Calculated properties

NpTe (Pm-3m, #221) by PBEsol => volume 25.0 Å³/atom
CrVTa3N5 (R3m, #160) by HISS => volume 10.1 Å³/atom
Al5In2Sb6As (R3m, #160), -4.5% biaxial strain in the (0001) plane by PET-MAD-S 1.6 (machine-learned potential) => volume 28.1 Å³/atom
Cu5AuAg2 (Amm2, #38), at 10 GPa by PBEsol => volume 12.7 Å³/atom
IrMn2 (C2/m, #12) by r2SCAN => volume 11.8 Å³/atom
ordered Hf0.25Zr0.75P (P-3m1, #164), P-3m1 order with 20% unlike pairs by PBEsol => volume 18.0 Å³/atom
Ni2Sc2S7 (Fd-3m, #227) by PBEsol => volume 16.9 Å³/atom
Sn6Se5Te (P-3m1, #164) by r2SCAN => volume 27.9 Å³/atom
Cd2ZnSe2Te (I-4m2) by SevenNet-0 (machine-learned potential) => volume 29.6 Å³/atom
AuAg7Ca2P4 (Pm, #6) by r2SCAN => volume 18.7 Å³/atom
TlRhVLi (F-43m, #216) by HSE06 => volume 14.9 Å³/atom
Zn7PbO8 (P3m1, #156) by MACE-MPA-0+D3(BJ) (machine-learned potential) => volume 13.1 Å³/atom
Ni3Mo (P63/mmc, #194) by EAM (force field) => volume 11.9 Å³/atom; vs experimental value: Ni3Mo (Pmmn): volume 11.90 Å³/atom (diffraction)
FeCs2BrF6 (I4/mmm, #139), -1.2% uniaxial strain along [110] by PBEsol => volume 19.7 Å³/atom
cubic double perovskite WZnBa2O6 by LDA+U => volume 12.8 Å³/atom; vs experimental value: volume 13.37 Å³/atom (diffraction)
cubic Al3Ti, -2% uniaxial strain along [110] by revTPSS => volume 15.2 Å³/atom